First-principles data

When ruthenocene (C10H10Ru) is calculated with HSE06+D3, the longest Ru–X distance (X = first-shell neighbor) is 2.179 Å. When Y2ScAlO6 (#148) is calculated with PBEsol, the atomic volume is 11.2 Å³ per atom. We ran PBEsol on LiMnPO (#51) and found that its maximum local spin moment is 2.424 Bohr magnetons. When SrEu3Mg4 (#123) is calculated with PBEsol, the DOS near E_F (about ±0.2 eV) is 1.487 states/eV per atom, the spin polarization ratio near the Fermi energy is 52.18 %, the polycrystalline shear modulus in the Voigt-Reuss-Hill approximation is 15.79 GPa, the Young's modulus (Voigt–Reuss–Hill average) is 38.92 GPa, the second-order elastic constant C11 is 54.37 GPa and the second-order elastic constant C12 is -1.33 GPa. When MoOBr2 (#12) is calculated with r²SCAN, the calculated E_g is 0.00 eV. We ran HSE06 on Pt3Ni2 (#2) (ferromagnetic) and found that its atomic volume is 14.0 Å³ per atom. We ran B1WC on Na2YScTe4 (#10) and found that its calculated E_g is 1.62 eV. When Fe3Co2 (#164) (-4.5% isotropic strain within the (0001) plane) is calculated with BEEF-vdW, the magnetization M is 2.25 μB per atom. We ran LDA on HgInTeI (#156) (+1.6% isotropic strain within the (0001) plane) and found that its atomic volume is 34.8 Å³ per atom. When VFeCu4 (#65) is calculated with LDA, the magnetization M is 0.00 μB per atom. We ran LDA (VWN) on rhombohedral ScCuO2 (+4.5% isotropic strain within the (11-20) plane) and found that its calculated direct gap E_g,dir is 2.186 eV. Experimentally, unstrained ScCuO2 (3-layer polytype, R-3m) has an optical gap of 3.88 eV (powder, UV-vis absorption spectra). We ran r²SCAN on CaCoIn (Pnma) (on the lattice of CaRhIn) and found that its average distance from each atom to its closest neighbor is 2.813 Å and its mean distance between the cobalt site and the 9 closest atoms is 2.946 Å. We ran r²SCAN on AuIn2 (#62) (-1% isotropic strain within the (001) plane) and found that its lattice constant a is 7.446 Å, its b is 4.132 Å, its unit cell dimension c is 8.689 Å, its volumetric mass density is 10.60 g cm⁻³, its average distance from each atom to its closest neighbor is 2.827 Å and its shortest Au–X distance (X in the first shell) is 2.750 Å. In experiments on unstrained AuIn2 (Fm-3m), the density is 10.3 g/cm³. We ran LDA+U on Cs2KCrF6 (#225) and found that its bulk modulus B is 51 GPa. We ran r2SCAN-L on BeAg2GeSe4 (Ama2) and found that its DOS near E_F (about ±0.4 eV) is 0.395 states/eV per atom. When PtNiF2 (#166) (+1.2% isotropic strain within the (0001) plane) is calculated with rev-vdW-DF2, the atomic volume is 14.5 Å³ per atom. When Pb4Cu4TeSSe4 (P-1) (-2.4% biaxial strain in the (100) plane) is calculated with r²SCAN, the atomic volume is 23.4 Å³ per atom. When La2AgGa (Fm-3m) is calculated with r²SCAN, the atomic volume is 27.6 Å³ per atom. We ran r²SCAN on ZrB (#62) and found that its DOS near E_F (about ±0.2 eV) is 0.574 states/eV per atom, its polycrystalline shear modulus in the Voigt-Reuss-Hill approximation is 145.2 GPa, its Young's modulus (Voigt–Reuss–Hill average) is 342.2 GPa, its VRH Poisson's ratio is 0.178, its longitudinal sound velocity v_l (polycrystalline) is 7.713 km s⁻¹ and its speed of sound (shear waves, polycrystal) is 4.827 km s⁻¹. When In5GaP4Sb2 (Pmm2) is calculated with r²SCAN (remark: doubtful: the gap is so narrow that the bands may be inverted), the effective mass of electrons is 0.03 m₀. We ran r²SCAN on AgCuAlInS4 (#82) and found that its volumetric mass density is 4.339 g cm⁻³, its average distance from each atom to its closest neighbor is 2.335 Å, its lattice constant a is 5.501 Å, its unit cell dimension c is 11.17 Å and its mean distance between the sulfur site and the 4 closest atoms is 2.399 Å. When In2CuMnS4 (#25) is calculated with LDA (remark: doubtful: it includes the strain energy of another functional's geometry), the configurational energy (I-42m ordering taken as zero) is 9.953 meV atom⁻¹. When MoSbBi (C2/m) is calculated with HSE06, the DOS near E_F (about ±0.2 eV) is 0.365 states/eV per atom. We ran PBEsol on Fe7InAl4 (#164) and found that its DOS near E_F (about ±0.4 eV) is 0.835 states/eV per atom, its spin polarization ratio near the Fermi energy is -25.56 % and its maximum local spin moment is 2.213 Bohr magnetons. When Ga4Al3As7 (#146) is calculated with PBEsol, the ΔE_f is -0.36 eV per atom. We ran PET-OMat-S (machine-learned potential) on V3Re5 (#123) and found that its atomic volume is 14.3 Å³ per atom. We ran r²SCAN on Hf2CTe (#194) and found that its bulk modulus B is 153 GPa. We ran MACE-MPA-0 (machine-learned potential) on ordered CoZnSn0.5Si0.5 (#38) and found that its bulk modulus B is 120 GPa. We ran WC on ordered InBr0.8I0.2 (#12) (applied [001]–[010] shear of +1.2%) (remark: doubtful) and found that its hole effective mass m_h* harmonically averaged over directions is 0.226 m₀. We ran WC on BaZn2Bi2 (#139) (+1% axial strain in the [110] direction) and found that its DOS near E_F (about ±0.2 eV) is 0.269 states/eV per atom. We ran SevenNet-l3i5 (machine-learned potential) on ordered Hf0.5Zr0.5S (#51) and found that its polycrystalline shear modulus in the Voigt-Reuss-Hill approximation is 78.13 GPa, its Young's modulus (Voigt–Reuss–Hill average) is 198.0 GPa, its VRH Poisson's ratio is 0.267, its longitudinal sound velocity v_l (polycrystalline) is 5.581 km s⁻¹, its speed of sound (shear waves, polycrystal) is 3.145 km s⁻¹ and its Debye temperature from elastic wave velocities is 400.9 K. When TaCo5Al4 (#123) (at a pressure of 12 GPa) is calculated with OFR2, the DOS near E_F (about ±0.2 eV) is 0.345 states/eV per atom.